{"compound": "KInS2", "space_group": "R-3m", "system": "F(i)^0, 28-atom cell, chemical potentials of the pure elements", "method": "DFT (PBE)", "formation energy [eV]": -1.14}
{"compound": "In4GaP5", "space_group": "Imm2", "method": "DFT (PBEsol)", "lattice constant a [Å]": 4.091, "lattice constant b [Å]": 20.48, "lattice constant c [Å]": 5.790, "density [g/cm³]": 4.682, "mean distance to the nearest neighbour [Å]": 2.470, "shortest distance between two atoms [Å]": 2.363}
{"compound": "Ti2N2FBr", "space_group": "Pmm2", "system": "isolated sheet, 2 monolayers", "method": "LDA+U", "cleavage energy [J/m2]": 0.27}
{"compound": "zinc germanium nitride (ZnGeN2)", "space_group": "P21/c", "method": "HSE06@PBE", "theoretical smallest direct gap [eV]": 2.934, "expt.": "ZnGeN2 (beta-NaFeO2-type orthorhombic, Pna21): band gap = 3.4 eV (powder, UV-vis diffuse reflectance)"}
{"compound": "rocksalt titanium carbide", "space_group": "Fm-3m", "system": "(0 0 1) facet, film 6.4 angstroms in thickness", "method": "PET-MAD-S 1.6 (machine-learned potential)", "surface energy [J/m2]": 1.97, "expt.": "TiC (Fm-3m): mean surface energy = 1.19 J/m² (polycrystal)"}
{"compound": "W2MoGeSi5", "space_group": "Fmm2", "system": "(0 1 0) facet, film 6.8 angstroms in thickness", "method": "DFT (LDA)", "work function [eV]": 4.57}
{"compound": "Si7C4Ge3", "space_group": "R3m", "method": "GFN1-xTB (tight binding)", "remark": "doubtful: it relaxed to a cell whose proportions differ from the given one's by over 8%", "density of states within about 0.4 eV of the Fermi level [states/eV per atom]": 0.114}
{"compound": "AuCuSn2", "space_group": "P-3m1", "system": "(10-10) facet, film 3.7 angstroms in thickness", "method": "DFT (PBE)", "work function [eV]": 4.32}